## InCd$_2$LiSe$_2$S$_2$ (Pmc2$_1$, #26)
r2SCAN+rVV10 results
volume: 25.4 Å³/atom

## Pd5Au4Sn (P-4m2)
r²SCAN results
volume: 16.4 Å³/atom

## ZnAg$_2$SiTe$_4$ (I$\bar{4}$2m, #121)
r2SCAN+rVV10 results
volume: 29.5 Å³/atom

## MoCrAlO$_6$ (P4$_2$nm, #102)
r2SCAN+U results
volume: 9.9 Å³/atom

## Cu$_2$ZrScAs$_3$ (P2$_1$/m, #11)
r²SCAN results
volume: 18.1 Å³/atom

## Ba2LuMgH3O3 (R3m)
HSEsol results
volume: 14.6 Å³/atom

## Er4Mg3Si2 (P2/m)
r²SCAN results
volume: 24.0 Å³/atom

## Sc$_2$Cu$_2$O$_5$ (Pna2$_1$, #33)
r2SCAN+U results
volume: 11.2 Å³/atom
lab value: volume = 11.26 Å³/atom (diffraction)

## AlCa$_3$Ge$_2$ (Pnma, #62)
r²SCAN results
volume: 26.0 Å³/atom

## ordered Mg$_{0.8}$Zn$_{0.2}$O (C2/c, #15)
r2SCAN+rVV10 results
volume: 9.3 Å³/atom

## FeMn$_3$V$_4$ (Im$\bar{3}$m, #229)
r²SCAN results
volume: 13.3 Å³/atom

## CdMg$_2$Cu$_3$Cs$_3$Te$_6$ (F222, #22)
HSEsol results
volume: 30.8 Å³/atom